Simulation summary

crystal, space group, system, method, remark, result, experiment
wurtzite AlP, P63mc, -, GFN1-xTB (tight binding), -, shear modulus (Hill average) 37.06 GPa; Young's modulus (Hill average) 94.31 GPa; elastic constant C11 123.2 GPa; elastic constant C12 48.67 GPa; elastic constant C13 34.30 GPa; elastic constant C33 141.1 GPa, -
Sc2O2Se, "I-4m2, #119", -, HSEsol, -, calculated band gap 1.81 eV, -
HfGe2SiO8, "Pmmm, #47", -, DFT-LDA, -, mean electron mass 0.34 electron masses, -
ordered Ba0.5Sr0.5Zr0.5Ti0.5O3, "Pmmm, #47", "ε_[010] = -1.6%, uniaxial", rigid-ion Morse (force field), -, volume 13.4 Å³ per atom, -
YAlN2, "R-3m, #166", -, DFT-LDA, doubtful: it includes the strain energy of another functional's geometry, energy of formation -1.61 eV per atom, -
CrSBr, "Pmmn, #59", -, r2SCAN+rVV10, -, largest spin moment on one atom 3.055 μB, "ordered moment 3.09 μB (for Cr, at 1.8 K, by neutron diffraction, on a powder)"
wurtzite AlAs, P63mc, -, DFT (PBEsol), doubtful, mean distance to the nearest neighbour 2.459 Å, -
cubic BaZrO3, "Pm-3m, #221", relaxed from orthorhombic Amm2, DFT (PBE), -, energy relative to the Pm-3m structure 0.10 meV/atom; Poisson's ratio (Hill average) 0.245; longitudinal speed of sound in a polycrystal 6.701 km/s; transverse speed of sound in a polycrystal 3.895 km/s; elastic Debye temperature 518.7 K, "Poisson's ratio 0.237 (polycrystal, 96% dense, 298 K), Debye temperature 544 K (from elastic constants, ultrasonic pulse echo)"
siegenite (CoNi2S4), -, -, PET-OMAD-S (machine-learned potential), -, volume 14.1 Å³ per atom, -
LiNa2CuSe2, "P-6m2, #187", -0.5% isotropic strain within the (0001) plane, PW91, -, volume 20.7 Å³ per atom, -
ordered In0.5Sc0.5N, "P-4m2, #115", -, PET-OMAD-S (machine-learned potential), -, volume 14.8 Å³ per atom, -
ordered Sn0.5Ge0.5, "P3m1, #156", -, DFT (PBE), -, lattice constant a 4.391 Å; lattice constant c 10.81 Å; density 5.279 g/cm³; mean distance to the nearest neighbour 2.635 Å; shortest distance from Sn to another atom 2.684 Å, -
Ta3CN2, "Amm2, #38", +0.5% isotropic strain within the (010) plane, DFT (PBE), -, "energy relative to the unstrained cell 1.091 meV/atom; mean in-plane stress, positive in tension 2.946 GPa", -
PbSiP2, "R3m, #160", pressure: 8 GPa, PBE0, -, calculated band gap 0.00 eV, -
ordered TiSi0.5Ge0.5, "Pmmm, #47", -0.5% isotropic strain within the (001) plane, PET-OMAD-S (machine-learned potential), -, volume 14.8 Å³ per atom, -
YTaO4, "P-4m2, #115", -, DFT (PBE), -, volume 11.7 Å³ per atom, YTaO4 (P2/c): volume 12.22 Å³/atom (diffraction)